Computed values

- FePt3 (I4/mmm): DFT-r2SCAN ΔEf -0.25 eV atom⁻¹ [experimental value: FePt3 (Pm-3m): formation enthalpy -82.6 kJ/mol (give or take 0.024)]
- MgCdZn4O6 (P3): DFT-HSE06 ΔEf -1.67 eV atom⁻¹
- CaYLi2Ga2 (P-3m1): DFT-r2SCAN ΔEf -0.39 eV atom⁻¹
- Hf2Zr2TiO10 (R3m): DFT-PBEsol ΔEf -3.43 eV atom⁻¹
- V2WCr2 (R-3m): RPA@r2SCAN ΔEf -0.03 eV atom⁻¹
- Sr3RhC3P2N (Pm): DFT-r2SCAN ΔEf -0.46 eV atom⁻¹
- Ru2RhAl4 (R-3m): PET-OMat-S (machine-learned potential) ΔEf -0.61 eV atom⁻¹
- TiNbNiSi3 (Amm2): DFT-HSE06 (remark: doubtful: it includes the strain energy of another functional's geometry) ΔEf -0.47 eV atom⁻¹